Simulation summary

| Compound | Symmetry | System | measured | Functional | Result |
|---|---|---|---|---|---|
| Al5Ga2P5S3 | Cmc21, no. 36 | - | - | r²SCANh | E_form -0.84 eV/atom |
| YTlS2 | R-3m, no. 166 | - | - | r²SCAN+rVV10 | crystallographic density Dx 5.75 g/cc; formation energy ΔEcp relative to the most competing phases -40 meV atom⁻¹; atomization energy per atom 4.94 eV/atom |
| AuTa2C | P63/mmc, no. 194 | - | - | DFT-PBEsol | E_form -0.50 eV/atom |
| NiS (nickel monosulfide) | P42/m, no. 84 | - | NiS (hexagonal NiAs-type, low-temperature phase, P63/mmc): band gap 0.15 eV (single crystal, optical reflectivity) | DFT-HSE06 | computed VBM–CBM gap 1.42 eV |
| CaLuCuZn3As4 | P3m1 | (01-13) surface | - | DFT-r2SCAN | surface energy 0.60 J m⁻² |
| pyrargyrite silver orthothioantimonite | R3c, no. 161 | - | - | r²SCAN+rVV10 | bulk modulus 36 GPa |
| matlockite-type lead bromofluoride | - | - | - | DFT-r2SCAN | bulk modulus 39 GPa |
| Sn4Tl | P-3m1, no. 164 | - | - | DFT-r2SCAN | crystallographic density Dx 6.56 g/cc; atomization energy per atom 2.90 eV/atom; Fermi-level density of states 0.403 per eV per atom |